Calculated properties

| Crystal | Symmetry | Case | Method | Remark | Result | experiment |
|---|---|---|---|---|---|---|
| orthorhombic AlSc3N4 | Cmmm | +1% uniaxial strain along [001] | PBE | - | strain energy Es 1.306 meV/atom; uniaxial tensile stress (negative in compression) 3.671 GPa | - |
| rhombohedral Sn3ZrS8 | R-3m | +0.8% uniaxial strain along [0001] | r2SCAN+D3(BJ)-ATM | - | lowest zone-center optical phonon frequency (negative if imaginary) 26.25 1/cm | - |
| Y2ScAlN4 | R3m | - | r2SCAN | - | volume per atom 12.2 Å^3/atom | - |
| monoclinic HfSiO4 | P2 | - | PBE | - | calculated energy gap 4.79 eV | HfSiO4 (amorphous): band gap = 6.0 eV |
| WSTe | - | sheet, +0.5% biaxial strain in its plane | Stillinger-Weber (force field) | - | strain energy Es 0.581 meV/atom; average in-plane stress σ2D (+ tensile, − compressive) 0.568 N/m | - |
| MgZnSe2 | P3m1 | - | PET-MAD-S 1.6 (machine-learned potential) | - | GH 21.58 GPa; Young's modulus (Voigt–Reuss–Hill average) 56.98 GPa; c11 83.25 GPa; c12 38.99 GPa; c13 33.31 GPa; c33 97.33 GPa | - |
| tetragonal NbLaO4 | P-4m2 | at 12 GPa | PBEsol | - | volume per atom 11.6 Å^3/atom | NbLaO4 (C2/c) at ambient pressure: volume = 13.85 Å³/atom (diffraction) |
| hexagonal Ir4SiPd | P-6m2 | - | r2SCAN | doubtful: it includes the strain energy of another functional's geometry | E_form 0.10 eV/atom | - |
| tetragonal Zr2CN | P4/mmm | +2.25% uniaxial strain along [100], other dimensions held | PET-MAD-S 1.6 (machine-learned potential) | without LO-TO splitting | maximum zone-center phonon frequency (no LO-TO splitting) 480 1/cm | - |
| trigonal AlInN2 | P3m1 | +1.5% biaxial strain in the (0001) plane | GLLB-SC | - | calculated energy gap 1.67 eV | Al0.5In0.5N (alloy, wurtzite, P63mc): optical gap = 2.56 eV (film, sputtered on sapphire, degenerate n-type 10^20-10^21 cm-3, Burstein-Moss shifted) |
| rock-salt LaS | Fm-3m | at 1.5 GPa | AM05 | - | DOS within ~0.2 eV of EF 0.542 states/eV per atom; average Fermi velocity 7.246 10⁵ m/s | - |
| tetragonal SnAuAg | I4mm | - | MACE-MPA-0 (machine-learned potential) | - | E_form -0.06 eV/atom | - |